At the r2SCAN+D3(BJ) level, C8H18N2Se4 (C2/m, monoclinic) shows an enthalpy of formation of -0.1 eV/atom.
At the HSE06 level, Rb2LiAuH6 (I4/mmm, tetragonal) shows an enthalpy of formation of -0.2 eV/atom.
According to MS1, FeAlSn (I4mm, tetragonal) (on the lattice of FeAlGe) has a magnetic moment per atom of 0.3 μB/atom.
At the PBEsol level, MnPd3Ag4 (Immm, orthorhombic) (spins alternating (001) planes) shows a density of states N(E) averaged over approximately E_F ± 0.4 eV of 0.337 states/eV per atom, a maximum spin magnetic moment on a single atom of 3.935 μB and an energy referenced to the solution from a ferromagnetic initial guess of -24.32 meV per Mn atom.
At the PET-OMat-S (machine-learned potential) level, Ag3Cu3Sn2 (R3m, rhombohedral) (at 6 GPa) shows a volume per atom of 16 Å³ per atom.
According to WC, MgHg4Zn2Te7 (Imm2) has a calculated VBM–CBM gap of 0.3 eV.
According to r²SCAN, Ce4PdPtN4 (Cmmm) has a density of 9.462 g/cc, a mean distance to the closest neighbouring atom of 2.172 Å, a unit-cell parameter a of 5.062 Å, a unit cell dimension b of 12.57 Å, a unit-cell edge length c of 5.063 Å and a mean distance d_avg of the 5 nearest atoms from the Ce site of 2.494 Å.
According to r²SCAN, Mo3Co4Ni5 (P4/mmm, tetragonal) (-2.25% uniaxial strain along [110], other dimensions held) has a mean distance to the closest neighbouring atom of 2.458 Å, a shortest Ni–neighbor distance in the first coordination shell of 2.458 Å and a first-shell Ni bond distance (max.) of 2.579 Å.
According to PBEsol, Nb4MoIr3 (I4/mmm, tetragonal) has an enthalpy of formation of -0.3 eV/atom.
According to HSE06, FeRuPtAu5 (Pmm2, orthorhombic) has a volume per atom of 16 Å³ per atom.
At the PET-OMat-S (machine-learned potential) level, Fe5Al6 (Immm, orthorhombic) shows a lowest optical phonon frequency at Γ (imaginary shown as negative) of 123.8 1/cm.
According to BEEF-vdW, PdCuPSeS (Cmc21) has an enthalpy of formation of -0.3 eV/atom.
At the HSE06 level, Sc2SSe2 (I41md) (at 2 GPa) shows a volume per atom of 31 Å³ per atom.
According to PBEsol, PtGe2 (Pnnm, orthorhombic) has a volume per atom of 17 Å³ per atom. As measured, PtGe2 (Pnnm) has a volume of 17.39 Å³/atom (diffraction).
At the mBJ level, Ag2HgGeSe4 (Pmn2_1, orthorhombic) shows a median optical transition energy of 4.547 eV.
According to rev-vdW-DF2, Ta (Pm-3n) has a density of states N(E) averaged over approximately E_F ± 0.2 eV of 1.008 states/eV per atom.
At the r²SCAN level, CoCuIn (I4mm, tetragonal) (at 8 GPa) shows a density of states N(E) averaged over approximately E_F ± 0.2 eV of 0.474 states/eV per atom and a Fermi velocity averaged over the Fermi surface of 3.992 10⁵ m/s.
At the HSE06 level, RhPdP (P4/nmm, tetragonal) shows an enthalpy of formation of -0.9 eV/atom.
At the r²SCAN level, Mg4MnSe4Te (I-4, tetragonal) shows a bulk modulus B_0 of 48 GPa.
At the LDA level, LaMnPdSb2 (P4/nmm, tetragonal) shows a magnetic moment per atom of 0.6 μB/atom.
At the r²SCAN level, CrSnO2 (P63/mmc) (spins up-up-down-down) shows a magnetic moment per atom of 0.0 μB/atom.
At the HSE06 level, Ruddlesden-Popper Ba2ZrO4 (I4/mmm) shows a unit-cell parameter a of 4.187 Å, a unit-cell edge length c of 13.42 Å, a density of 6.069 g/cc and a mean distance to the closest neighbouring atom of 2.249 Å. In experiments on it, a = 4.205, c = 13.587 Å (diffraction).
According to r2SCAN+D3(BJ), ordered ZrS0.5Se1.25Te0.25 (P3m1, trigonal) has a volume per atom of 25 Å³ per atom.
At the PBEsol level, MnFe2Al4 (R-3m) shows a density of 4.944 g/cc, a mean distance to the closest neighbouring atom of 2.433 Å, a unit-cell parameter a of 4.131 Å, a unit-cell edge length c of 18.72 Å and a mean distance d_avg of the 11 nearest atoms from the Fe site of 2.569 Å.
According to PET-OMAD-S (machine-learned potential), Ga5Al2As4Bi3 (R3m, rhombohedral) has a shear modulus (VRH average) of 24.79 GPa, an aggregate Young's modulus Y (VRH) of 63.75 GPa, a c11 of 83.06 GPa, a c12 of 31.97 GPa, a c13 of 29.48 GPa and a c33 of 99.37 GPa.
At the r2SCAN-L level, TiAl2Pt (P4/mmm, tetragonal) (remark: doubtful: it includes the strain energy of another functional's geometry) shows an enthalpy of formation of -0.8 eV/atom.
According to PBEsol, Mn4Co3Pt (P4/mmm, tetragonal) has a volume per atom of 12 Å³ per atom.
According to WC, Co2AlSi2 (P-3m1, trigonal) (-3% biaxial strain in the (0001) plane) has a density of states N(E) averaged over approximately E_F ± 0.2 eV of 0.260 states/eV per atom.
According to PBEsol+SOC, Zr4SnC2Se (P-6m2, hexagonal) has a density of states N(E) averaged over approximately E_F ± 0.2 eV of 0.362 states/eV per atom.
At the PBEsol level, Ca2MgCu2 (Immm, orthorhombic) shows a volume per atom of 22 Å³ per atom.
At the rVV10 level, C7H6N4Se (P-1, triclinic) shows a unit-cell parameter a of 3.828 Å, a unit cell dimension b of 8.333 Å, a unit-cell edge length c of 12.49 Å, a density of 1.915 g/cc and a mean distance to the closest neighbouring atom of 1.246 Å.
According to PET-OMat-S (machine-learned potential), HfNbLiCuSn4 (Pmm2) has a bulk modulus B_0 of 89 GPa.